Calculated properties

* Sc3AlO6 (scandium aluminum oxide) (R3): MACE-MPA-0 (machine-learned potential) bulk elastic modulus 178 GPa
* scandium orthoaluminate (Pm-3m): MACE-MPA-0 (machine-learned potential) bulk elastic modulus 216 GPa [experiment: ScAlO3 (Pnma): bulk modulus = 218 GPa (isothermal equation of state from diffraction to 5.2 GPa)]
* ordered GaTe0.25Se0.5S0.25 (P3m1): SevenNet-l3i5+D3(BJ) (machine-learned potential) bulk elastic modulus 24 GPa
* intermetallic Ag2CdIn (Pmm2): PBE bulk elastic modulus 65 GPa
* iridium(IV) sulfide (P-3m1): PBE+D3(BJ) bulk elastic modulus 80 GPa
* zincblende tin monocarbide (F-43m): PET-OMAD-S (machine-learned potential) bulk elastic modulus 128 GPa
* Heusler TiRu2Al: r2SCAN bulk elastic modulus 228 GPa
* Zn4SeO7 (F-43m), on the lattice of Zn4TeO7: PET-MAD-S 1.6 (machine-learned potential) bulk elastic modulus 98 GPa
* pyrite-type stannic oxide: PBE bulk elastic modulus 190 GPa [experiment: bulk modulus = 252 GPa (powder, multi-anvil X-ray diffraction)]
* KScGa8 (C2/m): PET-OMat-S (machine-learned potential) bulk elastic modulus 47 GPa
* titanium monosilicide (Fm-3m): MACE-MPA-0 (machine-learned potential) bulk elastic modulus 114 GPa
* MnFe2 (C2/m): MEAM (force field) bulk elastic modulus 148 GPa
* ordered Sr0.5Ca0.5ZrO3 (P4/mmm): rigid-ion Morse (force field) bulk elastic modulus 184 GPa
* zincblende mercuric selenide: MACE-MPA-0 (machine-learned potential) bulk elastic modulus 40 GPa [experiment: bulk modulus = 51.7 GPa (zincblende)]
* PbFe2ZrO6 (R3): PET-OMat-S (machine-learned potential) bulk elastic modulus 131 GPa
* hafnium mononitride (Fm-3m), on the lattice of InN: PBEsol (remark: doubtful) bulk elastic modulus 195 GPa [experiment: unstrained HfN (rock salt, Fm-3m): bulk modulus = 306 GPa]
* GeSi7 (I-42m), on the lattice of SnSi7: PET-MAD-S 1.6 (machine-learned potential) bulk elastic modulus 66 GPa
* ordered Mg0.4Cd0.6S0.2Te0.8 (Cm): PET-MAD-S 1.6 (machine-learned potential) bulk elastic modulus 40 GPa
* GaAl3As3Bi (R3m): LDA bulk elastic modulus 64 GPa
* GeSi3C3Sn (Pm): PET-MAD-S 1.6 (machine-learned potential) bulk elastic modulus 98 GPa
* fcc titanium: PBE bulk elastic modulus 107 GPa [experiment: Ti (P63/mmc): bulk modulus = 108 GPa (polycrystal, 293 K)]
* PbGeSi (Imma): PET-OMat-S (machine-learned potential) bulk elastic modulus 46 GPa
* HfTa2WC4 (R3m): PET-MAD-S 1.6 (machine-learned potential) bulk elastic modulus 262 GPa
* MgCdZnO3 (magnesium cadmium zinc oxide) (P3m1): MACE-MPA-0 (machine-learned potential) bulk elastic modulus 99 GPa
* intermetallic Fe5Mn (P-3m1): MACE-MPA-0 (machine-learned potential) bulk elastic modulus 60 GPa
* FeRhGe (iron rhodium germanide) (P-62m): SevenNet-l3i5 (machine-learned potential) bulk elastic modulus 175 GPa
* intermetallic BaAl2 (P4/nmm): PBEsol bulk elastic modulus 29 GPa
* La3AlO6 (R-3): SevenNet-0 (machine-learned potential) bulk elastic modulus 118 GPa
* ordered Hf0.4Zr0.6O2 (R-3m): SevenNet-0+D3(BJ) (machine-learned potential) bulk elastic modulus 235 GPa
* ZrGeSi4N8 (R3m): GFN1-xTB (tight binding) bulk elastic modulus 210 GPa
* intermetallic LaZn (Pm-3m): LDA bulk elastic modulus 59 GPa
* cubic titanium(IV) sulfide (Fd-3m): PBE+D3(BJ) bulk elastic modulus 56 GPa [experiment: TiS2 (P-3m1): bulk modulus = 45.9 GPa]